* MgCd$_3$HgTe$_5$ (magnesium cadmium mercury telluride) in No. 8: r²SCAN volume per atom 35.0 Å³ per atom
* GaAl$_2$B$_3$N$_6$ in No. 157: PET-MAD-S 1.6 (machine-learned potential) volume per atom 8.3 Å³ per atom
* CsCaHF2 in P4/mmm: MS0 volume per atom 19.1 Å³ per atom
* YCu4As2 in P42/mnm: PET-OMAD-S (machine-learned potential) volume per atom 15.0 Å³ per atom
* Bi$_3$Pt$_4$SbSe$_4$ in No. 8: PET-MAD-S 1.6 (machine-learned potential) volume per atom 23.7 Å³ per atom
* intermetallic Pd$_2$Au$_3$In$_8$ in No. 65: N12 volume per atom 21.7 Å³ per atom
* intermetallic Sc$_5$Ni in No. 2: SevenNet-0 (machine-learned potential) volume per atom 21.7 Å³ per atom
* AlSiO$_3$ in No. 162: HSE06 volume per atom 10.7 Å³ per atom
* intermetallic Pt$_7$Au$_2$ in No. 162: PET-MAD-S 1.6 (machine-learned potential) volume per atom 15.9 Å³ per atom
* BaZrO3 in Imma: vdW-DF-cx volume per atom 14.8 Å³ per atom [experiment: BaZrO3 (Pm-3m): volume 14.73 Å³/atom (diffraction)]
* intermetallic Zr$_6$Co$_6$LiNi$_2$ in No. 71: PET-OMat-S (machine-learned potential) volume per atom 15.3 Å³ per atom
* HoTiGe (holmium titanium germanide) in No. 129: PET-OMat-S (machine-learned potential) volume per atom 20.8 Å³ per atom [experiment: volume 20.30 Å³/atom (diffraction)]